{"compound": "NbAl2Co", "space_group": "I4/mmm", "system": "spins ferromagnetic", "method": "PBEsol", "calculated band-gap energy [eV]": 0.0}
{"compound": "triclinic In₄ZrTe₄", "space_group": "P1̄, #2", "method": "PET-OMAD-S+D3(BJ) (machine-learned potential)", "polycrystalline shear modulus in the Voigt-Reuss-Hill approximation [GPa]": 11.54, "Hill-averaged Young's modulus [GPa]": 31.25, "ν_VRH": 0.354, "aggregate compressional wave velocity VP [km/s]": 2.691, "shear sound speed (polycrystalline) [km/s]": 1.278, "Debye temperature from elastic constants [K]": 141.5}
{"compound": "orthorhombic CsYHgSe₃", "space_group": "Cmcm, #63", "method": "PBEsol", "atomic volume [Å³/atom]": 31, "measured": "volume = 30.65 Å³/atom (153 K, diffraction)"}
{"compound": "NbRuIrCu", "space_group": "Pmmm", "system": "-1.2% biaxial strain in the (001) plane", "method": "rMGGAC", "density of states N(E) averaged over approximately EF ± 0.2 eV [states/eV per atom]": 0.893, "mean Fermi speed [10⁵ m/s]": 2.808}
{"compound": "monoclinic Cr₂MoTe₆", "space_group": "C2/m, #12", "method": "r²SCAN+rVV10", "remark": "doubtful", "formation energy [eV per atom]": -0.3}
{"compound": "trigonal Ba₃SrRh₂O₉", "space_group": "P3̄m1, #164", "system": "pressure: 1.5 GPa", "method": "PBEsol", "density of states N(E) averaged over approximately EF ± 0.4 eV [states/eV per atom]": 0.481, "spin polarization near EF [%]": -31.73, "highest spin moment of any atom [μB]": 1.051}
{"compound": "Li2BrI", "space_group": "P4/mmm", "method": "r2SCAN", "remark": "doubtful", "reciprocal of the direction-averaged inverse hole effective mass [m0]": 0.902}
{"compound": "trigonal VWZn", "space_group": "P3m1, #156", "system": "under biaxial strain of +1% in the (112̄0) plane", "method": "SevenNet-0 (machine-learned potential)", "strain energy Es [meV atom⁻¹]": 2.736, "average in-plane stress (tensile positive) [GPa]": 2.945}
{"compound": "rhombohedral Li₄CaBi₂", "space_group": "R3̄m, #166", "method": "PBEsol", "lattice parameter a [Å]": 4.735, "lattice constant c [Å]": 24.36, "crystallographic density Dx [g cm⁻³]": 5.115, "mean distance to the closest neighbouring atom [Å]": 2.864}
{"compound": "Ti3IrN", "space_group": "Pm-3m", "method": "r²SCAN-L", "atomic volume [Å³/atom]": 14}
{"compound": "tetragonal Fe₆InSb", "space_group": "P4/mmm, #123", "method": "r2SCAN", "atomic volume [Å³/atom]": 14}
{"compound": "monoclinic Bi₈SeS₅Te₆", "space_group": "Pm, #6", "method": "LC-ωPBE", "remark": "doubtful: differences from other cells or methods may come from unequal k-meshes, smearings or other settings", "calculated minimum direct band gap [eV]": 4.706}
{"compound": "cubic Nb₆WSi", "space_group": "Pm3̄, #200", "system": "at the lattice parameters of V₆WSi", "method": "PBEsol", "compression modulus [GPa]": 472}
{"compound": "tetragonal MgScTi₄Co₆", "space_group": "I4/mmm, #139", "system": "pressure: 5 GPa", "method": "MS0", "magnetic moment per atom [μB per atom]": 0.3}
{"compound": "rhombohedral Sc₂InN", "space_group": "R3̄m, #166", "system": "under uniaxial strain of -1% in the [0001] direction", "method": "MN15-L", "density of states N(E) averaged over approximately EF ± 0.2 eV [states/eV per atom]": 0.476, "mean Fermi speed [10⁵ m/s]": 4.941}
{"compound": "monoclinic RbRh₃O₆", "space_group": "C2/m, #12", "method": "PET-OMat-S (machine-learned potential)", "compression modulus [GPa]": 52}
{"compound": "monoclinic Ca₂GeF₈", "space_group": "C2/m, #12", "system": "at the lattice parameters of Sr₂GeF₈", "method": "PBEsol", "conduction-band effective mass [m0]": 0.72}
{"compound": "trirutile MgTa₂O₆", "system": "under uniaxial strain of +1.5% in the [110] direction", "method": "PBEsol", "reciprocal of the direction-averaged inverse hole effective mass [m0]": 2.096, "strain energy Es [meV atom⁻¹]": 2.766, "uniaxial stress σ (positive in tension) [GPa]": 5.132}
{"compound": "monoclinic ZnInGeAs₃", "space_group": "Cm, #8", "system": "under biaxial strain of -1.5% in the (001) plane", "method": "PBEsol", "density of states N(E) averaged over approximately EF ± 0.2 eV [states/eV per atom]": 0.035, "strain energy Es [meV atom⁻¹]": 3.859, "average in-plane stress (tensile positive) [GPa]": -1.679}
{"compound": "MgTiSi2O7", "space_group": "C2", "method": "PBEsol", "calculated band-gap energy [eV]": 3.3}
{"compound": "monoclinic TaWMo₃", "space_group": "Cm, #8", "method": "r2SCAN", "lattice parameter a [Å]": 13.12, "cell parameter along the b axis [Å]": 4.494, "lattice constant c [Å]": 2.767, "crystallographic density Dx [g cm⁻³]": 13.42, "mean distance to the closest neighbouring atom [Å]": 2.728, "lattice parameter β (conventional cell) [deg]": 98.05}
{"compound": "cubic FeRu₂Ga", "space_group": "Fm3̄m, #225", "system": "pressure: 6 GPa", "method": "BLYP", "magnetic moment per atom [μB per atom]": 0.8}
{"compound": "tetragonal Na₂ZnSiSe₄", "space_group": "I4̄2m, #121", "method": "HSE06", "strong-absorption onset (α = 10 μm⁻¹) [eV]": 3.883, "reflectivity R(λ = 589 nm) [%]": 15.00, "index of refraction at 589 nm": 2.264, "Im(ñ) at 589 nm": 0.000, "index of refraction at 193 nm": 2.089, "Im(ñ) at 193 nm": 1.181}
{"compound": "orthorhombic FeIr₃Ni₂", "space_group": "Cmmm, #65", "method": "PBEsol", "atomic volume [Å³/atom]": 12}